As measured, ZrO2 (P21/c) at ambient pressure has a volume of 11.70 Å³/atom (diffraction). At the rigid-ion Morse (force field) level, monoclinic zirconia (space group P2₁/c, monoclinic) (at 15 gigapascals) shows an average volume per atom of 11 Å^3/atom.
According to PBEsol+D3(BJ), Cd₂Hg₃Te₅ (space group R3m, rhombohedral) has an average volume per atom of 33 Å^3/atom.